Calculated properties

According to DFT (PBEsol), a neutral vacant indium site ($\mathrm{Va_{In}}$) in beta-tin-type InSb (supercell size: 32 atoms) has a mean radial displacement of the defect's first coordination shell (positive outward) of -0.090 Å and a largest displacement of a host atom of 0.255 Å.

At the rev-vdW-DF2 level, a freestanding sheet of LiAgReI$_6$ [R3, rhombohedral] (1-layer) shows a highest spin moment of any atom of 2.224 μ_B.

According to r2SCAN+rVV10, a freestanding sheet of bulk Janus 3R-MoSSe (number of layers: 3) has a computed band gap of 0.21 eV. When MoSSe (P3m1) is measured, the optical gap is 1.68 eV (film, 1 layer, photoluminescence).

According to DFT-LDA, BaNb$_3$O$_6$ [Cm, monoclinic] has a density of states within about 0.4 eV of the Fermi energy of 0.410 states/eV per atom.

According to SevenNet-l3i5+D3(BJ) (machine-learned potential), HfPdSi [Pnma, orthorhombic] has a ΔH$_f$ of -1.02 eV per atom.

According to DFT (PBEsol), CoCuAl$_2$ [P4/mmm, tetragonal] has a length of lattice vector a of 2.841 Å and a lattice parameter c of 5.975 Å.

According to DFT (PBE), ordered Na$_3$OBr$_{0.5}$I$_{0.5}$ [P4/mmm, tetragonal] has a length of lattice vector a of 4.675 Å, a lattice parameter c of 9.350 Å, a mass per unit volume of 3.061 g/cm^3, an average nearest-neighbour interatomic distance of 2.520 Å and an avg. distance from Br to its 12 NNs of 3.274 Å.

According to r2SCAN+rVV10, neutral carbon in an interstitial position ($\mathrm{C_{i}}$) in C15 SrRh$_2$ (supercell size: 24 atoms) has a density of states within about 0.4 eV of the Fermi energy of 0.890 states/eV per atom.

According to DFT-LDA, bismuth replacing sulfur ($\mathrm{Bi_{S}}$) (next to 3 Mo) in NbMoS$_4$ [P$\bar{6}$m2, hexagonal] (Bi doping level: 25%) has a density of states within about 0.4 eV of the Fermi energy of 0.614 states/eV per atom.

According to PET-MAD-S 1.6+D3(BJ) (machine-learned potential), epsilon-GaSe has a mean atomic volume of 24.4 Å^3/atom. In the lab, GaSe (P-6m2) shows a volume of 24.14 Å³/atom (diffraction).

According to DFT (PBEsol), AlB$_3$Sb$_3$As [R3m, rhombohedral] has a ΔH$_f$ of 0.37 eV per atom.

According to MACE-MPA-0 (machine-learned potential), a neutral Hf vacancy in HfGeO4 [I41/a] (24-atom cell, from the pure elements) has a formation energy of 15.97 eV.

According to DFT (r2SCAN), the (0 0 1) rock-salt BaS surface (d$_{slab}$ = 12.9 Å) has a surface formation energy of 0.37 J m-2.

At the DFT (PBE) level, IrCo2 [Immm] (under +4.5% of biaxial strain in the (010) plane) shows a density of states within about 0.4 eV of the Fermi energy of 1.555 states/eV per atom and a highest spin moment of any atom of 1.465 μ_B.

At the PET-MAD-S 1.6 (machine-learned potential) level, Ta$_2$NbCN$_2$ [Amm2, orthorhombic] (remark: without LO-TO splitting) shows an ω$_{max}$(Γ) of 737 cm-1.

According to DFT-LDA, ordered FeS$_{0.5}$Se$_{0.5}$ [P4mm, tetragonal] (remark: doubtful: it includes the strain energy of another functional's geometry) has a ΔH$_f$ of -0.47 eV per atom.